Computed values

Task: estimate the r2SCAN result for CsBrF2 (space group R-3m).
Answer: V/N 23.6 Å^3/atom

Q: What does PBEsol give for Ca2SiTe4 (space group I-42m)?
A: The V/N is 39.0 Å^3/atom.

When LuNiSb (F-43m) is measured, the volume is 20.04 Å³/atom (diffraction).
Task: estimate the r2SCAN result for half-Heusler LuNiSb (space group F-43m).
Answer: V/N 20.1 Å^3/atom

Q: What does r2SCAN give for AuAsO4 (space group C2/c)?
A: The V/N is 15.3 Å^3/atom.

Task: estimate the HSE06 result for HfCu4Au (space group F-43m).
Answer: V/N 13.9 Å^3/atom

Q: What does optB88-vdW give for Heusler ZrNi2Al?
A: The V/N is 14.3 Å^3/atom.

Q: What does r2SCAN+rVV10 give for ZnTiO3 (space group Cmc21)?
A: The V/N is 10.4 Å^3/atom.

Q: What does r2SCAN give for KAl2NbO6 (space group R3)?
A: The V/N is 10.5 Å^3/atom.